We ran LDA on TiRuRhAl (F-43m) (+2.4% biaxial strain in the (110) plane) and found that its density of states within about 0.2 eV of the Fermi level is 0.086 states/eV per atom, its energy relative to the unstrained cell is 19.83 meV/atom and its mean in-plane stress, positive in tension is 9.422 GPa. When PrPtPdGa (P6_3mc) is calculated with PET-OMat-S (machine-learned potential) (remark: without LO-TO splitting), the highest zone-center phonon is 176 cm-1. When Sr2PtLi (R3m) is calculated with rMS-RPBEl (remark: doubtful: it includes the strain energy of another functional's geometry), the formation energy is -0.42 eV/atom. When HfWSi2C4 (P3m1) (P3m1 order with 30% unlike pairs) is calculated with MS-PBEl, the density of states within about 0.4 eV of the Fermi level is 0.312 states/eV per atom and the energy relative to the P3m1 order with 20% unlike pairs is 31.34 meV/atom. We ran PET-OMat-S (machine-learned potential) on Pb3CdSSe3 (P4mm) (-1% biaxial strain in the (001) plane) and found that its volume is 27.5 Å³/atom. We ran r²SCAN on Mg2SnZnO4 (P2/m) (at 16 GPa) and found that its calculated band gap is 0.27 eV. When AuS2Br (C222_1) is calculated with HSE06+D3, the calculated smallest direct gap is 1.661 eV. We ran PBEsol on VCoGe2 (P4/nmm) and found that its density of states within about 0.2 eV of the Fermi level is 0.748 states/eV per atom, its shear modulus (Hill average) is 91.16 GPa, its Young's modulus (Hill average) is 230.1 GPa, its elastic constant C11 is 265.6 GPa, its elastic constant C12 is 134.5 GPa and its elastic constant C13 is 100.3 GPa. We ran SevenNet-l3i5 (machine-learned potential) on NbIrCo (P6_3/mmc) and found that its shear modulus (Hill average) is 37.36 GPa, its Young's modulus (Hill average) is 106.9 GPa, its elastic constant C11 is 353.4 GPa, its elastic constant C12 is 251.3 GPa, its elastic constant C13 is 170.5 GPa and its elastic constant C33 is 435.6 GPa. When InGaAl8As4P6 (Pm) is calculated with PBEsol, the extinction coefficient at 193 nm is 2.675. We ran r2SCAN+SOC on CrIr3 (Pm-3m) (-0.75% uniaxial strain along [111]) and found that its magnetic moment is 0.34 μB/atom. In experiments on TaIrGe (F-43m), the band gap is 1.64 eV (cubic half-Heusler (LiAlSi-type), ceramic, 300 K, UV-vis diffuse reflectance). We ran r²SCAN on TaIrGe (F-43m) and found that its calculated band gap is 1.17 eV. When C24H16S2 (P2_1/c) (at 1.5 GPa) is calculated with r2SCAN+D3(BJ), the electron effective mass is 1.99 m_e. We ran PBEsol on HfPd8 (I4/mmm) and found that its volume is 15.0 Å³/atom. We ran optB88-vdW on hexagonal vanadium disilicide (+1% biaxial strain in the (11-20) plane, other dimensions held) and found that its density of states within about 0.2 eV of the Fermi level is 0.586 states/eV per atom. We ran r²SCAN on Y3ScGa4O12 (Pm) and found that its formation energy is -2.98 eV/atom. Measurements on unstrained Si (diamond, Fd-3m) find a hole mass of 0.52 m_e (300 K). We ran LDA on open-framework Si (Si24) (Cmcm) (+1.6% uniaxial strain along [001]) and found that its hole mass (harmonic mean over directions) is 0.292 m_e. When SrCu6F8 (R-3) (+1.5% biaxial strain in the (0001) plane) is calculated with r²SCAN, the energy relative to the unstrained cell is 1.000 meV/atom and the mean in-plane stress, positive in tension is 1.131 GPa. We ran PBEsol on In2AlPAs2 (Pm) (+2% uniaxial strain along [001]) (remark: doubtful: the gap is so narrow that the bands may be inverted) and found that its electron effective mass is 0.03 m_e. We ran PBEsol+D3 on Ba3Sn5 (Cmcm) (+2% biaxial strain in the (001) plane) and found that its energy relative to the unstrained cell is 6.057 meV/atom and its mean in-plane stress, positive in tension is 1.380 GPa. When SrNiO2 (Cmcm) (on the lattice of SrZnO2) is calculated with mBEEF, the magnetic moment is 0.50 μB/atom. When ordered Cd0.6Mg0.4Te (R3m) (+2.4% biaxial strain in the (0001) plane) is calculated with LDA, the hole mass (harmonic mean over directions) is 0.241 m_e. When MgHgGe2P4 (I-4) (+2.4% uniaxial strain along [001]) is calculated with r²SCAN, the electron effective mass is 0.12 m_e. When Fe2As2TeSe (P-1) is calculated with PBEsol, the electron effective mass is 1.11 m_e.